Calculated properties

When β-Sn3N4 (P63/m starting geometry) is calculated with MACE-MPA-0 (machine-learned potential), the energy of formation is 0.24 eV per atom. We ran PET-MAD-S 1.6 (machine-learned potential) on PtSn4 in Ccce (uniaxial strain ε = +3% along [001]) and found that its volume is 24.4 Å³ per atom. In the lab, unstrained PtSn4 (Ccce) shows a volume of 23.39 Å³/atom (diffraction). We ran DFT (PBEsol) on zabuyelite (Li2CO3) (+2.4% isotropic strain within the (001) plane) and found that its longest distance from O to its first shell of neighbours is 1.303 Å and its strain normal to the (001) plane is -4.029 %. We ran PET-OMAD-S (machine-learned potential) on dhcp Al in P63/mmc (at 6 GPa) and found that its volume is 15.2 Å³ per atom. Experimentally, Al (Fm-3m) at ambient pressure has a volume of 16.60 Å³/atom (diffraction).